- 3R-WS2 (space group R3m), sheet, 2 layers: PBE+D3(BJ) calculated Eg 1.38 eV; vs lab value: WS2 (R3m): optical gap = 1.95 eV (film, 1 layer, 295 K, micro-photoluminescence peak)
- orthorhombic GeSe, ultrathin sheet, 2-layer stack: HSE06@PBE calculated Eg 1.50 eV; vs lab value: GeSe (Pnma): band gap = 1.26 eV (nanostructure, 4 layers, diffuse reflectance)
- gamma-P₃N₅, (100) face, film 5.2 angstroms in thickness: LDA calculated Eg 1.72 eV; vs lab value: P3N5 (amorphous): optical gap = 5.1 eV (film, approximate value)
- monoclinic MgZn₄O₅ (space group Cm): HSE06 calculated Eg 2.82 eV; vs lab value: Zn0.8Mg0.2O (alloy, wurtzite, P63mc): optical gap = 3.75 eV (film, 300 K, nominal composition, Mg fraction 0.1725 by EDX, Tauc plot of absorption)
- orthorhombic Ba₂ZnBi₂ (space group Ibam): PBE (remark: doubtful: the gap is so narrow that the bands may be crossed or inverted) calculated Eg 0.09 eV
- tetragonal Co₂B (space group I4/mcm), (101) face, film 7.9 angstroms in thickness: PBE calculated Eg 0.00 eV; vs lab value: bulk Co2B (I4/mcm): band gap = 0 eV (a metal, no gap)
- trigonal Al₆CoNi₂ (space group P3̄1m): LDA calculated Eg 0.00 eV
- monoclinic AlPO₄ (space group P2₁), (001) face, film 4.5 angstroms in thickness: r2SCAN calculated Eg 6.40 eV; vs lab value: bulk AlPO4 (phase not stated): optical gap = 8.1 eV
- TlBiTe₂, (112̄0) surface slab, approximately 11 Å thick: r²SCAN+rVV10 (remark: doubtful: the gap is so narrow that the bands may be crossed or inverted) calculated Eg 0.13 eV
- C11b WSi₂: r2SCAN calculated Eg 0.00 eV; vs lab value: WSi2 (hexagonal, P6222): band gap = 0.4 eV (film, resistivity vs temperature)
- YAl2InN4 (space group Cmmm): LDA calculated Eg 0.81 eV
- orthorhombic ZrTe₅ (space group Cmcm), ultrathin sheet, 1L: rev-vdW-DF2 calculated Eg 0.00 eV; vs lab value: ZrTe5 (Cmcm): band gap = 0.08 eV (monolayer, 2D topological insulator gap, at surface step edge)
- NbSnPtSe₂S₄, ultrathin sheet: SCAN calculated Eg 0.00 eV
- M-YNbO₄, (010) face, film 5.5 angstroms in thickness: HSE06@PBE calculated Eg 5.95 eV; vs lab value: bulk YNbO4 (C2/c): band gap = 4.4 eV (transmittance)
- monoclinic MgHgI₄ (space group P2₁/m): PBE+D3(BJ) calculated Eg 1.66 eV
- tetragonal SnSi₂Ge₃ (space group I4̄m2), (100) face, H-passivated thin film, t = 8.1 Å: PBE calculated Eg 0.96 eV